* cubic germanium monotelluride (P2_13): HSEsol formation energy per atom -0.05 eV atom⁻¹ [observed: GeTe (R3m): formation enthalpy = -7.8 kcal/mol (298 K)]
* orthorhombic NbO2I (Pnma): r2SCAN+rVV10 formation energy per atom -2.19 eV atom⁻¹
* LiMn2O4 (C2/m): r2SCAN+U formation energy per atom -1.94 eV atom⁻¹ [observed: LiMn2O4 (Fd-3m): formation enthalpy = -1381 kJ/mol (298 K)]
* orthorhombic ZnAlPSe (Pbam): r2SCAN formation energy per atom -0.74 eV atom⁻¹
* Sc2VIr5B2 (P4/mbm): PBE formation energy per atom -0.76 eV atom⁻¹
* tetragonal LuSbTe (P4/nmm): r2SCAN+rVV10 formation energy per atom -0.71 eV atom⁻¹
* tetragonal Zr3As (I-4): r2SCAN formation energy per atom -0.82 eV atom⁻¹
* chalcopyrite MgSnP2: r2SCANh formation energy per atom -0.42 eV atom⁻¹
* tetragonal LiTe (P4_2/mcm): r2SCAN formation energy per atom -0.73 eV atom⁻¹
* monoclinic NaMn4O8 (C2/m): r2SCAN formation energy per atom -2.02 eV atom⁻¹
* Hf6PdSb (Fm-3m): r2SCAN formation energy per atom -0.31 eV atom⁻¹
* SrZnBr4 (P-421c): r2SCAN+rVV10 formation energy per atom -1.69 eV atom⁻¹
* Rb2VNF5 (I4/mmm): r2SCAN+U formation energy per atom -2.67 eV atom⁻¹
* monoclinic iron(II) chloride (C2/m): r2SCAN+rVV10 formation energy per atom -1.15 eV atom⁻¹ [observed: FeCl2 (trigonal, R-3m): formation enthalpy = -342 kJ/mol]
* rhombohedral ReCl2 (R-3m): r2SCAN formation energy per atom 0.49 eV atom⁻¹
* hexagonal cesium magnesium tribromide (P6_3/mmc): PBE formation energy per atom -1.67 eV atom⁻¹